Simulation summary

According to rev-vdW-DF2, trigonal LiBS₂ (space group P3m1) (+1% axial strain in the [0001] direction) has a cell volume per atom of 15.2 Å^3/atom.

According to EDIP (force field), beta-SiC (-3% (001) biaxial strain) has a cell volume per atom of 10.0 Å^3/atom. Experiment gives unstrained SiC (F-43m) a volume of 10.35 Å³/atom (diffraction).

At the DFT (r2SCAN) level, monoclinic Nb₂CN (space group C2/m) (+1.5% axial strain in the [100] direction) shows a cell volume per atom of 11.2 Å^3/atom.

According to DFT-PBEsol, AlGaSbAs (space group Pmm2) has a cell volume per atom of 25.8 Å^3/atom.

According to SevenNet-l3i5 (machine-learned potential), monoclinic Cu₂As₂O₇ (space group C2) (+2% (100) biaxial strain) (remark: not the ground state) has a cell volume per atom of 13.5 Å^3/atom. In experiments on unstrained Cu2As2O7 (C2/c), the volume is 12.40 Å³/atom (293 K, diffraction).

According to rigid-ion Morse (force field), tetragonal TiZrBa₂O₆ (space group P4/mmm) (initial symmetry Pmm2) has a cell volume per atom of 13.8 Å^3/atom.

According to r2SCAN+D3(BJ), WMoSe2Te2 (space group P-6m2) (+1% biaxial strain in the (0001) plane) has a cell volume per atom of 23.2 Å^3/atom.

According to DFT-PBE, hexagonal Ti (space group P6/mmm) has a cell volume per atom of 17.1 Å^3/atom. Measurements on Ti (P63/mmc) find a volume of 17.66 Å³/atom (diffraction).

At the DFT (LDA) level, orthorhombic NbTaAsP (space group Imm2) (-3% (001) biaxial strain) shows a cell volume per atom of 15.7 Å^3/atom.

At the DFT (r2SCAN) level, tetragonal CuBiSeO (space group P4/nmm) (at 7.5 GPa) shows a cell volume per atom of 16.1 Å^3/atom.

According to DFT-PBEsol, BaSr2Ru3O9 (space group P4/mmm) (-1.6% biaxial strain in the (100) plane) has a cell volume per atom of 12.1 Å^3/atom.

According to GFN1-xTB (tight binding), 2H-WS2 (space group P63/mmc) (-0.75% uniaxial strain along [11-20]) (remark: doubtful: it relaxed to a cell whose proportions differ from the given one's by over 8%) has a cell volume per atom of 17.0 Å^3/atom. Experimentally, unstrained WS2 (P63/mmc) has a volume of 17.68 Å³/atom (diffraction).

At the PET-MAD-S 1.6+D3(BJ) (machine-learned potential) level, orthorhombic Hg₂Cd₅SeTe₆ (space group Imm2) shows a cell volume per atom of 33.7 Å^3/atom.

According to DFT-PBEsol, MoSi2-type Hf2Cu (space group I4/mmm) (-1.2% uniaxial strain along [001]) has a cell volume per atom of 18.0 Å^3/atom. In the lab, unstrained Hf2Cu (I4/mmm) shows a volume of 18.64 Å³/atom (diffraction).

According to DFT (LDA), trigonal Al₄PAsSb₂ (space group P3m1) has a cell volume per atom of 24.9 Å^3/atom.

According to DFT-PBE, PdRuSi2 (space group P21/m) (-1% biaxial strain in the (001) plane) has a cell volume per atom of 14.1 Å^3/atom.

According to DFT-PBE, In3GaNAs3 (space group Pm) has a cell volume per atom of 24.2 Å^3/atom.

According to DFT (LDA), HfZrTiSiO8 (space group P2) (-2% biaxial strain in the (100) plane) has a cell volume per atom of 11.4 Å^3/atom.

At the optB88-vdW level, Sn (space group Pm-3m) (started as R-3m) shows a cell volume per atom of 31.3 Å^3/atom. Experiment gives Sn (I41/amd) a volume of 27.05 Å³/atom (diffraction).

At the rev-vdW-DF2 level, trigonal GeSc₄Te₇ (space group P3̄m1) shows a cell volume per atom of 29.2 Å^3/atom.

According to EAM (force field), tetragonal Al₆Co₂Pt (space group P4/mmm) (at 4 GPa) has a cell volume per atom of 16.3 Å^3/atom.

According to rev-vdW-DF2, PdSe2 (space group Pa-3) (+1.2% uniaxial strain along [001]) has a cell volume per atom of 20.2 Å^3/atom. When unstrained PdSe2 (Pbca) is measured, the volume is 21.20 Å³/atom (diffraction).

According to PBE+D3(BJ), monoclinic Br₂Cl₃F₃ (space group Cm) (-3.6% axial strain in the [010] direction) has a cell volume per atom of 21.3 Å^3/atom.

At the PW91 level, orthorhombic CaF₂ (space group Pnma) shows a cell volume per atom of 12.8 Å^3/atom. Experiment gives CaF2 (Fm-3m) a volume of 13.50 Å³/atom (100 K, diffraction).